DFT results

Q: What does r2SCAN+rVV10 give for ordered HgSe0.75S0.25(110) in Pmn21 (remark: perhaps lowered by a distortion)?
A: The surface formation energy is 0.27 J/m².

Q: What does AMSET (on r2SCAN's bands) give for KAgO in I4/mmm?
A: The μn (photodiode) is 16.6 cm²/(V s) and the hole drift mobility in the photodiode is 1.0 cm²/(V s).

Q: What does r2SCAN give for Sr2La2Cr3SbO12(11-3) in C2/m?
A: The surface formation energy is 1.48 J/m².

Q: What does r2SCAN give for Mn8H5 in P-3m1?
A: The cell volume per atom is 9.4 Å³ per atom.

Q: What does r2SCAN+U give for ZnNiSi2O6(010) in C2/c?
A: The VBM depth below vacuum is 7.20 eV.

Task: estimate the strained cells' stresses (r2SCAN+rVV10) result for Mg2Ga2Te2S3 in P-3m1 (temperature: 600, bands: hse06, carriers: holes, doping: 19).
Answer: longitudinal modulus M passed to AMSET 67 GPa

Task: estimate the r2SCAN+rVV10 result for AgMg2GaSe4 in Pmn21.
Answer: bulk modulus B 55 GPa

Task: estimate the the Bethe-Salpeter equation (on r2SCAN's bands) result for Ba3Sc4O9 in R-3m.
Answer: lowest singlet exciton binding energy from the Bethe–Salpeter equation 0.786 eV, ΔEST 76.9 meV, oscillator strength f of the lowest-energy bright exciton, maximized over light polarization 2.3 per nm³, total oscillator strength per unit volume of the lowest-energy bright exciton 0.77 per nm³, splitting between the lowest singlet and the first non-dark singlet 166 meV and splitting between the lowest singlet and the lowest bright exciton 286 meV

Task: estimate the BSE on r2SCAN result for RbGeIO6 in P312.
Answer: linear dichroism in O K-edge XAS 0.61 Mb and redshift of the first oxygen K-edge peak from the conduction band onset by the Bethe-Salpeter equation 2.6 eV

Task: estimate the r2SCAN+rVV10 result for Cd2Si2AsP3(001) in C2 (remark: perhaps lowered by a distortion).
Answer: surface formation energy 0.98 J/m²

Q: What does Boltzmann equation in r2SCAN, with Te's mass set to 32.1 give for sulvanite-type Cu3NbTe4 (temperature: 300, mass of: Te, mass: 32.1)?
A: The coherence fraction κC/(κP + κC) at 300 K from r2SCAN BTE calculations with one element's mass modified is 0.65 %, the relative weight of four-phonon processes in the scattering of heat-conducting phonons at 300 K after changing the mass of one atomic species (r2SCAN Boltzmann transport) is 14.0 %, the mean free path above which phonons carry half of the heat at 300 K (Boltzmann transport equation, r²SCAN, altered mass for one element) is 148.3 nm, the lattice thermal conductivity along the a axis at 300 K from the Boltzmann transport equation in r2SCAN with the atomic mass of one element changed is 9.45 W/(m K), the phonon thermal conductivity along the b axis at T = 300 K from r²SCAN Boltzmann transport calculations with the mass of one atomic species modified is 9.45 W/(m K) and the lattice thermal conductivity along the c axis at 300 K (BTE, r2SCAN, one element's mass modified) is 9.45 W/(m K).

Q: What does Boltzmann equation in r2SCAN+rVV10 give for AgMgInSe3 in Cm?
A: The ratio of coherence conductivity κc to total lattice thermal conductivity κL at 300 K (BTE with the r2SCAN functional) is 7.00 %, the κL anisotropy (max/min) at 300 K from the r²SCAN phonon BTE is 1.55, the smallest principal value of the lattice thermal conductivity tensor at 300 K from the Boltzmann transport equation with r²SCAN is 0.98 W/(m K), the mean ratio of phonon line width to phonon frequency at 300 K (DFT-BTE, r2SCAN) is 4.80 % and the κl,avg (300 K, phonon BTE, r2SCAN) is 1.19 W/(m K).

Task: estimate the HSE06 result for BaBPO5 in P3221.
Answer: calculated smallest direct gap 7.53 eV

Task: estimate the r2SCAN+rVV10 result for LaSbS3 in Pnma.
Answer: lowest Γ-point optical vibrational wavenumber -33 cm^-1 and highest optical phonon frequency for q → 0 including the nonanalytic term 324 cm^-1

Q: What does DD-r2SCANH with spin-orbit coupling give for BaSrLuBiO6 in Pc?
A: The calculated Eg is 4.23 eV.

Measurements on SrO (Fm-3m) find a volume of 14.99 Å³/atom (diffraction).
Q: What does HSE06 give for B1 SrO?
A: The cell volume per atom is 17.1 Å³ per atom.